Simulation summary

SevenNet-l3i5 (machine-learned potential) run on RuCo3 in R-3m, rhombohedral, (0001)-plane biaxial strain: -1% finished: strain energy Es = 3.335 meV/atom, average in-plane stress (tensile positive) = -4.612 GPa
r2SCAN+D3(BJ) run on TaW3S8 in Pmm2, orthorhombic, (010)-plane biaxial strain: -2% finished: atomic volume = 17.6 Å³/atom
GGA-PBEsol run on CaI2 in Pnnm, orthorhombic, +0.8% uniaxial deformation along [010] finished: strain energy Es = 0.128 meV/atom, tension-positive uniaxial stress = 0.129 GPa
DFT-LDA run on WZrS3Te in P-6m2 (remark: doubtful) finished: density of states within about 0.4 eV of the Fermi energy = 0.334 states/eV per atom
PBEsol0 run on chalcopyrite CuGaSe2 in I-42d, tetragonal finished: calculated bandgap = 1.90 eV [experimental value: band gap 1.68 eV (bulk)]
r2SCAN meta-GGA run on ZrAl in P4/mmm finished: atomic volume = 19.2 Å³/atom
GGA-PBE run on ordered Ge1.5Sn1.5N4 in Pm, monoclinic, +2% uniaxial deformation along [001] (remark: doubtful) finished: mh* (harmonic average over directions) = 3.071 m₀
DFT-LDA run on PdCrO2 in C2/m, monoclinic finished: largest atomic spin magnetic moment = 2.467 Bohr magnetons [experimental value: PdCrO2 (delafossite, R-3m): ordered moment 2.2 μB (single crystal, for Cr, 2 K, single-crystal neutron diffraction)]
PBE+U run on Ba2FeInF9 in P2_1, monoclinic finished: largest atomic spin magnetic moment = 3.770 Bohr magnetons
MS2 run on TaWMo3P5 in P3m1, trigonal finished: density of states within about 0.2 eV of the Fermi energy = 0.375 states/eV per atom
GGA-PBE run on Hf5ZrN6 in P-3m1, trigonal finished: atomic volume = 11.7 Å³/atom
GGA-PBEsol run on Sc2InN3 in Immm, orthorhombic, (001)-plane biaxial strain: +2.4% finished: a = 3.297 Å, b lattice parameter = 4.648 Å, length of lattice vector c = 9.460 Å, density ρ = 5.652 g/cm3, mean nearest-neighbor separation = 2.248 Å, minimum first-shell distance around N = 2.219 Å